First-principles data

[HSE03] brucite-type H2NiO2, freestanding sheet, 4-layer-thick film: net magnetic moment = 0.40 μB/atom
[GGA-PBEsol] pyrite-type NiAs2 (space group Pa-3), neutral As vacancy, 24-atom cell: density of states within about 0.4 eV of the Fermi level = 0.394 states/eV per atom
[GGA-PBE] beta-nickel monoaluminide, Pb_Al, substitution level 1/16: density of states within about 0.4 eV of the Fermi level = 0.436 states/eV per atom
[revPBE] AlInO3 (space group R32), neutral In vacancy, 40-atom cell: net spin moment of the cell = 3 μB, largest spin moment on one atom = 0.388 μB
[GGA-PBE] tantalum monoboride (space group Fm-3m, #225): density of states within about 0.2 eV of the Fermi level = 0.186 states/eV per atom, mean Fermi velocity = 6.136 10⁵ m/s
[GGA-PBEsol] Cd2ZnSeTe2 (space group P3m1): formation energy = -0.42 eV/atom
[revPBE] ZnAuGe2 (space group Pmn21), (100) surface, 8.0 Å film: work function = 4.45 eV
[LDA] ordered Ba0.5Sr0.5HfO3 (space group Cmmm, #65) (remark: doubtful: it includes the strain energy of another functional's geometry): formation energy = -3.79 eV/atom
[revPBE] Be2Zn3SeSTe3 (space group Pm, #6) (remark: doubtful: it includes the strain energy of another functional's geometry): formation energy = -0.49 eV/atom
[GGA-PBEsol] YScIn2N4 (space group C2/m, #12): bulk modulus = 181 GPa
[GGA-PBEsol] sillimanite (Al2SiO5), Cr_Si, substitution level 1/4: net spin moment of the cell = 2 μB, largest spin moment on one atom = 1.402 μB
[GGA-PBE] ordered Ge0.5Si0.5O2 (space group C222_1, #20), (110)-oriented surface, 5.0 Å thick film: electron affinity = 4.37 eV
[AM05] HfZr2N3 (space group P-3m1, #164), v_N^× (next to 6 Zr), 24-atom simulation cell (remark: doubtful): density of states within about 0.4 eV of the Fermi level = 0.325 states/eV per atom
[MACE-MPA-0 (machine-learned potential)] MnRhP4 (space group P2/m, #10) (remark: without LO-TO splitting): highest zone-center phonon frequency = 396 cm-1
[WC] CsRb6Na5O12 (space group Pmm2, #25): hole mass (harmonic mean over directions) = 4.229 m_e
[LDA] zinc telluride: shear modulus (Hill average) = 26.24 GPa, Young's modulus (Hill average) = 68.01 GPa, elastic constant C11 = 78.17 GPa, elastic constant C12 = 44.23 GPa, elastic constant C44 = 35.14 GPa, Poisson's ratio (Hill average) = 0.296; vs experimental value: shear modulus 23 GPa (polycrystal, 298 K), Young's modulus 61.1 GPa, C11 71.34 GPa (cubic, single crystal, 298 K, constant E), C12 40.7 GPa (300 K), C44 31.15 GPa (cubic, single crystal, 298 K, constant E), Poisson's ratio 0.3 (isotropic average of measured elastic constants)